DFT results

Within r2SCAN meta-GGA, the orthorhombic Pd3Cu13(001) surface (space group Amm2, no. 38) is found to have a surface energy σ of 1.70 J/m². tetragonal TiGa2 (space group I41/amd, no. 141) was studied in r2SCAN meta-GGA, where its bulk modulus B equals 117 GPa. NbS3-I (space group P-1, no. 2) was studied in r2SCAN meta-GGA, where its magnetic moment per atom equals 0.00 Bohr magnetons per atom. Within r2SCAN meta-GGA, CaAu (space group Cmcm) is found to have a volume of 25.2 Å³ per atom. Within r2SCAN meta-GGA, MnTh4O4Se5 (space group C2/m) is found to have a magnetic moment per atom of 0.00 Bohr magnetons per atom. Within r2SCAN+rVV10, MnSnI4 (space group P2/c) is found to have a magnetic moment per atom of 0.00 Bohr magnetons per atom. In the lab, Ca3GeN (Pm-3m) shows a volume of 21.53 Å³/atom (diffraction). Within r2SCANh, Ca3GeN (space group Pm-3m) is found to have a volume of 22.0 Å³ per atom. cubic YSc3O6 (space group Ia-3, no. 206) was studied in r2SCAN meta-GGA, where its formation enthalpy equals -3.83 eV per atom. Within r2SCAN, from the Fermi surface, tetragonal Ir4Al3Si (space group I4/mmm, no. 139) is found to have a mean plasma energy ħω_p of 6.45 eV. tetragonal Ba2MoO4 (space group I4/mmm, no. 139) (spin polarisation off) was studied in r2SCAN meta-GGA, where its volume equals 15.5 Å³ per atom. Within the study of a defect (r2SCAN, against HSE06's band edges, with one trapped carrier's self-interaction removed), interstitial Li in Ca2ZrO4 (space group Pbam) is found to have a defect formation enthalpy at mid-gap EF under the growth conditions most favourable to the defect of -0.32 eV and an interstitial formation energy at mid-gap (elemental reference) of -0.54 eV. Within r2SCAN meta-GGA, monoclinic NaCaAl(PO4)(OH)F2 (space group P21/m, no. 11) is found to have a calculated density of 3.07 g cm⁻³, a decomposition energy ΔEd (compound minus competing phases) of -4 meV/atom and a cohesive energy Ec of 5.32 eV per atom. Within r2SCAN meta-GGA, the (2-15) surface of Hg8Zn7BeS16 (space group P1) is found to have a surface energy σ of 0.28 J/m². rhombohedral Ti6GaC (space group R-3, no. 148) was studied in r2SCAN meta-GGA, where its volume equals 15.5 Å³ per atom. Within r2SCAN meta-GGA, CaNiSi3 (space group Cmmm) is found to have a bulk modulus B of 104 GPa. the rhombohedral Ti5Al2CN2(01-18) surface (space group R3m, no. 160) was studied in r2SCAN meta-GGA, where its surface energy σ equals 2.16 J/m². CaGa2O4 (space group P21/c) (start: HSE06) was studied in GW (G0W0 from HSE06), where its calculated Eg equals 6.29 eV. tetragonal BaAg2O2 (space group I41/amd, no. 141) was studied in derived from HSE06, and from the study of self-trapping (r2SCAN, with the carrier's self-interaction removed), with any spin-orbit correction, where its calculated conduction band minimum relative to the small hole polaron level, with any spin-orbit correction to Eg equals 2.42 eV. the monoclinic Zr2V3Si4(11-1) surface (space group P21/c, no. 14) was studied in r2SCAN meta-GGA, where its surface energy σ equals 2.47 J/m². tetragonal CrNi4 (space group I4/m, no. 87) was studied in r2SCAN meta-GGA, where its magnetic moment per atom equals 0.00 Bohr magnetons per atom. orthorhombic Rb2AgVSe4 (space group Fddd, no. 70) was studied in r2SCAN+rVV10, where its calculated density equals 4.43 g cm⁻³, its decomposition energy ΔEd (compound minus competing phases) equals -28 meV/atom and its cohesive energy Ec equals 3.57 eV per atom. tetragonal ZrTaSb (space group I4/mmm, no. 139) was studied in r2SCAN meta-GGA, where its bulk modulus B equals 141 GPa. Within r2SCAN+rVV10, orthorhombic GaAsSe (space group Pbam, no. 55) (elements: metals) (remark: another defect is cheaper) is found to have a lowest E_f (antisite pair) of 2.87 eV. The (110) surface of Na3Y(CO3)3 (space group Ama2) was studied in r2SCAN+rVV10, where its surface energy σ equals 0.92 J/m². h-W2N3 was studied in r2SCAN+D4, where its magnetic moment per atom equals 0.00 Bohr magnetons per atom. Within BEEF-vdW, on RPBE's structures, the (110) surface of UMn (space group Fd-3m) is found to have a H adsorption energy (BEEF-vdW) of -0.58 eV, a BEEF-vdW adsorption energy of CH3 of 0.34 eV and a BEEF-vdW adsorption energy of H relative to that of CH3 of -0.92 eV. Within r2SCAN meta-GGA, the cubic perovskite YRh3B(310) surface is found to have a surface energy σ of 2.36 J/m². Within the study of a defect (r2SCAN, against HSE06's band edges), the O interstitial in monoclinic Cu2CdSnSeS3 (space group Cm, no. 8) is found to have a defect formation enthalpy at mid-gap EF under the growth conditions most favourable to the defect of 2.21 eV and an interstitial formation energy at mid-gap (elemental reference) of -0.35 eV. the monoclinic TiV2O4(31-1) surface (space group C2/m, no. 12) was studied in r2SCAN+rVV10, where its ionization potential equals 2.96 eV. the orthorhombic La5Pb2Sn2(001) surface (space group Cmce, no. 64) was studied in r2SCAN+rVV10, where its surface energy σ equals 0.97 J/m². Within DD-r2SCANH with spin-orbit coupling, orthorhombic ordered Mg0.25Cd0.75Se (space group Pmn21, no. 31) is found to have a calculated Eg of 2.51 eV. Within r2SCAN meta-GGA, orthorhombic FeAl3Si2 (space group Pbcn, no. 60) is found to have a magnetic moment per atom of 0.00 Bohr magnetons per atom.